Simulation summary

Compound & Space group & System & Theory & Remark & Result & observed \\
\hline
AgCu2Al2In2 & Amm2 & - & TM & - & average DOS within approximately ±0.4 eV of the Fermi level 0.369 states/eV per atom & - \\
LiMoOsAl(110) slab & F-43m & 8.5 Å thick layer & r2SCAN+SOC & - & average DOS within approximately ±0.2 eV of the Fermi level 0.627 states/eV per atom & - \\
SrLaCoH6 & F-43m & - & LDA & - & magnetization M 0.00 μB per atom & - \\
Hf2PdNi3Al2 & P3m1 & (11-20) surface, 10.2 Å film & MS-B86bl & - & E_vac − E_F 4.31 eV & - \\
Sr2CaPd4Sb3 & C222 & - & r²SCAN & - & lattice constant a 6.535 angstrom; unit-cell edge length b 6.541 angstrom; c-axis lattice parameter 11.19 angstrom & - \\
NaAg2Tl3S6 & C2/m & - & r2SCAN-L & - & heat of formation -0.36 eV atom⁻¹ & - \\
silver aluminum disulfide & P3m1 & substitutional indium on the silver site, 1/9 substitution & evGW@r2SCAN & - & calculated largest gap near E_F 2.106 eV; calculated gap between the highest occupied and lowest unoccupied levels 2.106 eV & AgAlS2 (I-42d): band gap = 3.19 eV (the energy of the direct band-edge exciton, at 300 K, by thermoreflectance spectroscopy, on a single crystal) \\
W2P3 & C2/m & S substituting for P (site 1 of 3), 1 in 18 & r2SCAN+SOC & - & average DOS within approximately ±0.4 eV of the Fermi level 0.335 states/eV per atom & - \\
ordered Li3As0.5Sb0.5(11-20) slab & P-6m2 & 11.2 Å thick layer & SevenNet-0 (machine-learned potential) & - & surface energy σ 0.47 J/m^2 & - \\
K2SBr5Cl & I4mm & - & GGA-PBEsol & - & heat of formation -0.97 eV atom⁻¹ & - \\
AgCu2 & I4/mmm & (110) surface, 3.8 Å film & GGA-PBEsol & - & surface energy σ 1.44 J/m^2 & - \\
Fe2Pd8Sb(110) slab & C2/m & 7.6 Å thick layer & PBEsol+DMFT & - & largest paramagnetic-state d-shell local moment at long times 3.088 μB; largest equal-time local magnetic moment of any d shell 3.176 μB & - \\
α-cristobalite silicon dioxide & P4_12_12 & substitutional iridium on the silicon site, 1/8 substitution & GGA-PBEsol & - & M_tot per cell 3 μB; maximum local spin moment 1.360 μB & - \\
Y2Sc3 & I4/mmm & substitutional hafnium on the scandium site (next to 8 Sc and 4 Y), 1/15 substitution & HSE06 & - & average DOS within approximately ±0.4 eV of the Fermi level 1.315 states/eV per atom & - \\
CoCu2Al(11-20) slab & R3m & 7.8 Å thick layer & GGA-PBEsol & - & average DOS within approximately ±0.2 eV of the Fermi level 0.741 states/eV per atom; spin polarization near E_F -37.91 %; maximum local spin moment 1.424 μB & - \\
Ca4Ir4SO13 & P1 & middle pair & MACE-MPA-0 (machine-learned potential) & doubtful: the cells may differ in a second way, such as a distortion that only some of them made, so their differences needn't come from the stated change & pair binding energy (negative = bound) 0.826 eV & - \\
L12 Ni3Sn & Pm-3m & substitutional vanadium on the nickel site, 1/24 substitution & r2SCAN+rVV10 & - & average DOS within approximately ±0.4 eV of the Fermi level 0.648 states/eV per atom; spin polarization near E_F -1.92 %; M_tot per cell 3.395 μB; maximum local spin moment 1.554 μB & - \\
CaPb2Br6 & C2/m & - & MS1 & - & calculated E_g^dir 3.768 eV & - \\
InAl5As6(100) slab & C2 & 6.1 Å thick layer & EV93 & - & ionisation energy 5.15 eV & - \\
IrTe5(010) slab & C2/m & 8.1 Å thick layer & HSE06 & - & calculated energy band gap 0.00 eV & - \\
Co4PdNi(11-20) slab & P-6m2 & 7.6 Å thick layer & PET-OMat-S (machine-learned potential) & - & surface energy σ 2.14 J/m^2 & - \\
Rb2LiAs & Cmcm & substitutional manganese on the lithium site, 1/8 substitution & HSE06 & doubtful: it includes the strain energy of another functional's geometry & substitutional energy 0.71 eV & - \\
Y6CSe5(010) slab & C2/m & 5.9 Å thick layer & GGA-PBEsol & - & average DOS within approximately ±0.2 eV of the Fermi level 0.643 states/eV per atom & - \\
Ni6SiS2 & I4mm & - & PBEsol+DMFT & - & calculated energy band gap 0.00 eV & - \\